formula  symmetry  case  theory  remark  result  experimental value
S  P3221  -  AM05  doubtful: it relaxed to a cell whose proportions differ from the given one's by over 8%  shear modulus (VRH average) 4.48 GPa; isotropic Young's modulus in the Voigt–Reuss–Hill (VRH) scheme 11.02 GPa; elastic stiffness constant C11 2.01 GPa; elastic stiffness constant C12 0.44 GPa; elastic stiffness constant C13 1.56 GPa  S (Fddd): Young's modulus 19.5 GPa; S (amorphous, glassy): shear modulus 2.1 GPa (273 K)
Y2Sc3InP6  Cm  -  DFT (PBE)  -  average volume per atom 20.6 Å³ per atom  -
ordered Mg0.75Hg0.25O  Cmmm  -1.5% biaxial strain in the (100) plane  DFT (PBE)  doubtful  average high-frequency dielectric constant 4.687  -
ordered In0.75Ga0.25N  P3m1  -2% biaxial strain in the (0001) plane  DFT (PBE)  -  (0001) out-of-plane strain 1.277 %  -
CaFeSi2O6  C2/c  -0.75% uniaxial strain along [001]  PBEsol+U  -  largest on-site spin moment 3.679 μB  -
Na3BiSe3  P213  at 0.5 GPa  PET-OMat-S+D3(BJ) (machine-learned potential)  -  average volume per atom 23.7 Å³ per atom  -
rocksalt AgBr  -  +1% biaxial strain in the (111) plane, other dimensions held  DFT (r2SCAN)  without LO-TO splitting  ω_max(Γ) 77 cm^-1  unstrained AgBr (Fm-3m): highest zone-centre phonon 85 cm⁻¹ (25 K, far-infrared reflection)
LiLa4AuO8  Cmmm  +3% uniaxial strain along [001]  DFT (PBE)  -  electron effective mass m* 1.23 m0  -
CoNi5Al6  P2/m  -1.6% biaxial strain in the (001) plane  DFT (PBE)  -  net magnetization 0.02 μB per atom  -
WMo6  R-3  -1% biaxial strain in the (0001) plane  MACE-MPA-0 (machine-learned potential)  -  average volume per atom 15.6 Å³ per atom  -
ordered Sc0.5Ga0.5N  R-3m  on the lattice of ScInN2  DFT (LDA)  -  calculated minimum direct band gap 1.787 eV  -
MnFePtNi  P4mm  -  DFT (PBEsol)  -  a-axis lattice constant 2.685 angstrom; c lattice constant 6.983 angstrom; D_calc 12.02 g/cc; average distance from each atom to its closest neighbor 2.527 angstrom; shortest Ni–neighbor distance in the first coordination shell 2.476 angstrom; longest Ni–neighbour distance in the first coordination sphere 2.685 angstrom  -
Ba2YNbO6  Fm-3m  +0.5% biaxial strain in the (111) plane  PET-MAD-S 1.6+D3(BJ) (machine-learned potential)  -  average volume per atom 15.1 Å³ per atom  unstrained Ba2YNbO6 (Fm-3m): volume 14.99 Å³/atom (diffraction)
rutile SnO2  P42/mnm  +2% biaxial strain in the (001) plane  GW (G0W0 from PBE)  -  calculated minimum direct band gap 2.272 eV  unstrained SnO2 (P42/mnm): band gap 3.6 eV (300 K, optical)
CuNbO3  R-3c  -1.2% uniaxial strain along [1-100]  PET-OMat-S (machine-learned potential)  -  elastic strain energy 0.747 meV per atom; uniaxial stress (+ tensile, − compressive) -1.780 GPa  -
LiBO2  I-42d  -0.5% uniaxial strain along [001]  HSE06@PBE  -  calculated energy band gap 9.22 eV  unstrained LiBO2 (P21/c): optical gap 7.56 eV (vacuum-UV transmission cutoff)
RuNi  R-3m  +1% biaxial strain in the (0001) plane  SevenNet-0 (machine-learned potential)  -  elastic strain energy 3.642 meV per atom; mean in-plane stress (negative in compression) 4.575 GPa  -
Cu2Co5Ni  P4/mmm  -  DFT (LDA)  -  net magnetization 1.02 μB per atom  -
Sc2InAlO6  R3  at 2 GPa  DFT (PBEsol)  -  softest optical mode frequency at q = 0 (negative if unstable) 167.1 cm^-1; average high-frequency dielectric constant 4.475; direction-averaged n(0) 2.115; extraordinary minus ordinary refractive index -0.060  -
ordered In0.875Ga0.125As  Pm  -2.25% biaxial strain in the (001) plane  DFT (LDA)  -  elastic strain energy 11.29 meV per atom; mean in-plane stress (negative in compression) -3.037 GPa  -
WTi3Si4  Pmm2  +1% biaxial strain in the (010) plane, other dimensions held  PW91  -  density of states N(E) averaged over approximately EF ± 0.2 eV 0.504 states/eV per atom  -
CoFe  Cmmm  -  DFT (PBE)  -  density of states N(E) averaged over approximately EF ± 0.2 eV 0.856 states/eV per atom; average vF 3.718 10⁵ m/s; spin polarisation near the Fermi level -64.85 %; largest on-site spin moment 2.589 μB  Fe0.5Co0.5 (alloy): ordered moment 2.9 μB (for Fe, neutron diffraction)
wurtzite GaN  P6_3mc  -1.5% biaxial strain in the (0001) plane  DFT (PBE)  -  softest optical mode frequency at q = 0 (negative if unstable) 134.7 cm^-1; average high-frequency dielectric constant 5.906; direction-averaged n(0) 2.430  unstrained GaN (P63mc): refractive index 2.6 (at 400 nm); unstrained GaN (hexagonal, P63mc): electronic permittivity 5.35 (298 K)
Sr2FeNbO6  P4/mmm  -  DFT (r2SCAN)  -  a-axis lattice constant 3.965 angstrom; c lattice constant 8.056 angstrom; D_calc 5.507 g/cc; average distance from each atom to its closest neighbor 2.109 angstrom  -